Simulation summary

RuGaO4 [P21/c, monoclinic] / a test of r²SCAN's magnetic order (no splitting calculated) / mean AM spin splitting at the HSE06 level 0.000 eV
Cr2MnO6 [P42/mnm, tetragonal] / PBE / mean atomic volume 9.5 Å^3/atom
MoBe4N4 [P63/mmc, hexagonal] / r2SCAN / magnetic moment 0.00 μ_B/atom
Cu16Mg6Si7 [Fm-3m, cubic] / r²SCAN+rVV10 / mean atomic volume 13.3 Å^3/atom [experiment: volume 13.63 Å³/atom (diffraction)]